DFT results

CdZn4O5 (space group I-4m2) / DFT (PBEsol) / min. optical phonon freq. at Γ (imag. as negative) 56.37 cm⁻¹
Na₂H₆PtO₆ (space group P-3) / HSE06+D3 / density 4.338 g/cc / average nearest-neighbor distance ⟨dNN⟩ 1.222 angstrom / a-axis length 5.779 angstrom / c lattice constant 4.541 angstrom / average distance from Na to its 6 nearest neighbors 2.366 angstrom; vs measured: a = 5.798 Å
Mg2Cd3Se5 (space group R-3m), +5.4% shear strain between [1-100] and [11-20] / hybrid DFT (HSE06) / calculated VBM–CBM gap 0.95 eV
Ti₂HgCl₄ (space group C2/m), at 1.5 GPa / PET-OMAD-S+D3(BJ) (machine-learned potential) / cell volume per atom 20.9 Å³/atom
GeNH₆F (space group R3m) / PBEsol+D3 (remark: without LO-TO splitting) / highest Γ-point phonon frequency 2826 cm⁻¹
Lu₃C (space group Immm), on the lattice of Y3C / DFT (PBEsol) / average nearest-neighbor distance ⟨dNN⟩ 2.432 angstrom / mean distance between the lutetium site and the 2 closest atoms 2.437 angstrom
YMoO₃ (space group Pnma), +2.4% uniaxial strain along [001], other dimensions held / PBEsol+DMFT (remark: not the ground state) / long-time d-shell moment in the paramagnet (maximum over sites) 2.665 μB / largest instantaneous d-shell magnetic moment 2.857 μB
Ga₂AlPAs₂ (space group P3m1) / DFT (r2SCAN) / formation energy -0.54 eV per atom
Tl₂Ga₂AlSb₅ (space group R3m) / hybrid DFT (HSE06) / cell volume per atom 32.1 Å³/atom
Bi₂In₂S₅O (space group P1), -2.25% biaxial strain in the (010) plane, other dimensions held / DFT (PBEsol) (remark: without LO-TO splitting) / highest Γ-point phonon frequency 490 cm⁻¹
KY₂BiO₆ (space group R3), at 8 GPa / evGW0@r²SCAN / calculated Eg (direct) 4.099 eV
Rb₂NaLiZn₂Se₄ (space group C222) / PET-OMat-S (machine-learned potential) / min. optical phonon freq. at Γ (imag. as negative) 45.19 cm⁻¹
K₃Sc₃Se₂STe₃ (space group Cm), -0.8% uniaxial strain along [100] / r²SCAN+SOC / E(ε) − E(0) 0.365 meV per atom / uniaxial stress (+ tensile, − compressive) -0.510 GPa
LiLuC2O6 (space group R-3), +1.6% uniaxial strain along [0001] / DFT (r2SCAN) / calculated Eg (direct) 5.664 eV
CsZnInF₆ (space group P312) / DFT (r2SCAN) / min. optical phonon freq. at Γ (imag. as negative) 56.84 cm⁻¹ / average ε∞ 2.029 / long-wavelength refractive index n∞ averaged over polarisation directions 1.424 / birefringence Δn (ne − no) -0.031
RhPdCu₆ (space group P4/mmm) / DFT (r2SCAN) / resistivity ρ at 300 K 7.3 micro-ohm cm
LiTiNO (space group P-6m2) / DFT (PBEsol) / cell volume per atom 9.9 Å³/atom
RuPtGeSi (space group Pmc21) / MACE-MPA-0 (machine-learned potential) / compression modulus 162 GPa
WTi₂Al (space group P4₂/mmc) / DFT-LDA / density of states within about 0.2 eV of the Fermi energy 1.502 states/eV per atom
W₂RuPt (space group Pmmm) / OFR2 / calculated VBM–CBM gap 0.00 eV
Sc₂PdCu₂ (space group I4/mmm) / DFT (r2SCAN) / calculated VBM–CBM gap 0.00 eV
ZnCdO2 (space group P4/mmm) / PBEsol+U / density of states within about 0.2 eV of the Fermi energy 0.109 states/eV per atom
TiZrGe (space group I4/mmm), on the lattice of TiVGe / r²SCAN+SOC / density of states within about 0.2 eV of the Fermi energy 0.439 states/eV per atom
Ta2Ti3VC3 (space group P3m1) / DFT (PBEsol) / density of states within about 0.2 eV of the Fermi energy 0.813 states/eV per atom